Formula  Space group  Case  Method  Remark  Result  observed
NbTi3O8  Pmm2  +3% biaxial strain in the (100) plane  r²SCAN  -  average volume per atom 18.1 Å³/atom  -
BiNbTe2  #164  -  LAK  -  DOS within ~0.2 eV of E_F 0.891 states/eV per atom; average v_F 3.593 10⁵ m/s  -
NaZnCO3F  #187  -  DFT-LDA  -  average volume per atom 10.6 Å³/atom  -
ZrAlFe4  #51  FM state  GGA-PBEsol  -  enthalpy of formation -0.28 eV atom⁻¹  -
In3AsSb2  #156  -  MACE-MPA-0 (machine-learned potential)  -  enthalpy of formation -0.14 eV atom⁻¹  -
LaYAl2O6  #121  -  r²SCAN  -  electron band mass 0.62 m0  -
Ba2AuSbS4  #47  under 1 GPa pressure  r2SCAN+D3(BJ)  -  calculated E_gap 0.00 eV  -
Na2Au2TeSe  #99  under 1.5 GPa pressure  DFT-LDA  -  softest optical mode frequency at q = 0 (negative if unstable) -64.48 cm⁻¹  -
ordered GeS0.5Te0.5  #6  (100) biaxial strain, ε = -1.6%  GGA-PBE  -  mean biaxial stress (tension positive) -1.157 GPa  -
WCrO6  #123  (001) biaxial strain, ε = -3%  GGA-PBE  doubtful  largest atomic spin magnetic moment 0.116 Bohr magnetons  -
Ga4P3As  Cm  +3% uniaxial strain along [010], other dimensions held  HSE06@PBE  -  calculated minimum direct band gap 1.629 eV  -
NaCl-type scandium monophosphide  -  under 12 GPa pressure  GGA-PBEsol  -  calculated E_gap 0.00 eV  ScP (Fm-3m) at ambient pressure: band gap 1.1 eV (p to d gap)
MnTa2O6  P42/mnm  -  r²SCAN  doubtful: it includes the strain energy of another functional's geometry  enthalpy of formation -2.86 eV atom⁻¹  -
B2 AlRu  #221  -  WC  -  DOS within ~0.2 eV of E_F 0.779 states/eV per atom; average v_F 5.661 10⁵ m/s  -
K2Na2OI2  #139  under 4 GPa pressure  GGA-PBEsol  -  average volume per atom 26.0 Å³/atom  -
TiWS2Se2  -  free-standing 2D crystal  GGA-PBE  doubtful  workfunction 5.78 eV  -
Li4TiO4  Cmcm  -1% uniaxial strain along [001]  rigid-ion Morse (force field)  -  average volume per atom 10.1 Å³/atom  -
WMo2CrN4  #156  -4.5% [0001] uniaxial strain  GGA-PBEsol  -  a 2.830 Å; cell parameter along the c axis 10.63 Å; crystal density 10.89 g/cc; average nearest-neighbor distance 2.082 Å; minimum first-shell distance around Cr 2.019 Å; longest Cr bond length in the first coordination shell 2.039 Å  -
Sn2GeSiO8  Pmmm  +1.6% uniaxial strain along [100]  GGA-PBE  -  hole eff. mass (directional harmonic avg.) 1.648 m0; energy difference ΔE with respect to the unstrained lattice 2.478 meV/atom; uniaxial stress (+ tensile, − compressive) 4.688 GPa  -
W2CrO9  #123  -  PET-OMat-S (machine-learned potential)  -  single-crystal elastic constant C44 59.48 GPa  -
GeSi3  R3m  -3% biaxial strain in the (0001) plane  r2SCAN+rVV10  -  average volume per atom 19.7 Å³/atom  -
Ge2Sb2S5  #8  -  r²SCAN  -  mean first-shell distance ⟨R⟩ for the S site 2.778 Å  -
fluorite cadmium difluoride  #225  -3.6% biaxial strain in (001), no Poisson relaxation  GGA-PBEsol  -  mean biaxial stress (tension positive) -10.86 GPa  -
ordered Zr0.5Ti0.5O2  #65  (100) biaxial strain, ε = -0.8%  GGA-PBEsol  without LO-TO splitting  ω_max(Γ) 798 cm⁻¹  unstrained Zr0.5Ti0.5O2 (zirconium titanate, Zr/Ti disordered, Pbcn): highest zone-centre phonon 790 cm⁻¹ (powder, Raman spectroscopy)
sodium azide (NaN3)  #12  -  GLLB-SC  -  hole eff. mass (directional harmonic avg.) 2.009 m0  -
silver orthothiophosphate (Ag3PS4)  #31  -  r²SCAN  -  longest P bond length in the first coordination shell 2.066 Å  -
TiGeO4  #31  in the SnGeO4 lattice  GGA-PBE  -  electron band mass 0.44 m0  -
CoNiO2  #10  (100) biaxial strain, ε = +0.8%  rigid-ion Morse (force field)  -  average volume per atom 9.5 Å³/atom  -
ordered InSe0.5S0.5  -  free-standing 2D crystal  PBE+D4  -  calculated minimum direct band gap 1.830 eV  -
BiInN2  #166  -  GGA-PBE  -  average volume per atom 15.1 Å³/atom  -
Pb2ZrSnO6  #8  -  GGA-PBEsol  -  hole eff. mass (directional harmonic avg.) 0.656 m0; energy per atom referenced to the P4mm structure -6.81 meV/atom  -
LiH2OCl  #63  (100) biaxial strain, ε = +1.5%  r²SCAN  -  calculated minimum direct band gap 6.093 eV  -